crystal  symmetry  case  functional  calculated bandgap [eV]  measured
GeSiC2  R3m  (11-20) surface plane, thickness t = 4.8 Å  GGA-PBE  0.00  -
TiSnS4  -  sheet  HSE06  0.92  -
WMo2Si6  Immm  (001) surface plane, thickness t = 19.2 Å  GGA-PBEsol  0.00  -
Hf4ZrSe10  C2/m  two-dimensional crystal, 1-layer-thick film  HSE06@PBE  1.40  -
chalcopyrite CuGaS2  I-42d  (110) surface, 3.8 Å film  LDA  2.07  bulk CuGaS2 (chalcopyrite, I-42d): band gap 2.4 eV (300 K)
Ta2Ti2PN3  I4/mmm  -  r2SCAN+rVV10  0.00  -
Na3Ag2F5  Immm  -  GGA-PBE  0.99  -
ZnSiPAs  R3m  (11-20) surface, 7.8 Å film  GGA-PBEsol  0.15  -
LaB6  Pm-3m  (111) surface plane, thickness t = 7.2 Å  r2SCAN+rVV10  0.00  -
Hf2TiN3  C2/m  (100) surface plane, thickness t = 6.6 Å  GGA-PBEsol  0.00  -
hexagonal Y2O2S  P-3m1  (11-20) surface plane, thickness t = 3.8 Å  HSE06@PBE  3.86  bulk Y2O2S (P-3m1): band gap 4.8 eV
ScNbN2Br2  Pmm2  -  HSE06  1.78  -
rock-salt MgSe  Fm-3m  (001) surface, 13.6 Å film  rSCAN  2.40  bulk MgSe (zincblende, F-43m): band gap 4.0 eV
Ca4Sb2Se  P-6m2  -  LDA  1.07  -
Ga2SeS  P3m1  two-dimensional crystal, 4L  HSE06@PBE  1.96  -
Ga3PAsSb  P3m1  (11-20) surface plane, thickness t = 4.1 Å  WC  1.41  -
Ga2AlPAs2  P3m1  (11-20) surface, 7.9 Å film  GGA-PBEsol  1.02  -
portlandite CaH2O2  -  two-dimensional crystal, 2L  r2SCAN+D3(BJ)  4.47  -
rock-salt SrO  -  -  PBE0@PBE  5.76  band gap 5.8 eV
InGaAl2P4  Cm  -  HSE06@PBE  2.16  -
InSbTe3  R3m  sheet, 3 layers  PBE+D3  0.00  -
Cd3Mg2ZnS4Se2  P3m1  -  GGA-PBEsol  1.49  -
BiTaS4  Cm  sheet, 3 layers  PBE+D3(BJ)  0.00  -
NaSn2As2  R-3m  (11-20) surface plane, thickness t = 4.1 Å  GGA-PBE  0.00  bulk NaSn2As2 (R-3m): band gap 0 eV (a metal, no gap)